| Crystal | Symmetry | System | expt. | Method | Remark | Highest optical phonon frequency at Γ [cm⁻¹] |
|---|---|---|---|---|---|---|
| intermetallic AgCuAl2 | P-6m2 | biaxially strained by -0.5% in the (0001) plane | - | PET-MAD-S 1.6 (machine-learned potential) | without LO-TO splitting | 288 |
| B2 ZrRu | Pm-3m | - | - | PBE | without LO-TO splitting | 181 |
| ZnZrBr6 (zinc zirconium bromide) | R-3 | - | - | PET-OMat-S (machine-learned potential) | without LO-TO splitting | 199 |
| rock-salt TiN | - | -3% axial strain in the [001] direction | - | PET-OMat-S (machine-learned potential) | without LO-TO splitting | 573 |
| NbP (niobium phosphide) | I41md | biaxially strained by +1.5% in the (001) plane | unstrained NbP (non-centrosymmetric body-centred tetragonal (NbAs type), I41md): highest zone-centre phonon 389.2 cm⁻¹ (single crystal, 300 K, polarized micro-Raman) | PBE | without LO-TO splitting | 377 |
| TaNb3 | Pm-3n | on the lattice of TaMo3 | - | MACE-MPA-0 (machine-learned potential) | without LO-TO splitting | 322 |
| ordered Cd0.5Hg0.5S0.5Se0.5 | R3m | [0001] axis strained by +2.4%, remaining dimensions unchanged | - | LDA | without LO-TO splitting | 252 |
| wurtzite AlN | P63mc | - | AlN (F-43m): highest zone-centre phonon 646 cm⁻¹ (film, infrared spectroscopic ellipsometry) | r2SCAN | without LO-TO splitting | 739 |
| CoCl2 | - | sheet | - | PET-OMat-S (machine-learned potential) | without LO-TO splitting | 247 |
| PtTe2 | P-3m1 | - | - | optB88-vdW | doubtful: it relaxed to a cell whose proportions differ from the given one's by over 8%; without LO-TO splitting | 174 |
| B2 PdAl | Pm-3m | -1% biaxial strain in the (110) plane | - | MACE-MPA-0 (machine-learned potential) | without LO-TO splitting | 233 |
| Ca4BiAs (calcium bismuth arsenide) | I4mm | at 1 GPa | - | PBEsol | without LO-TO splitting | 233 |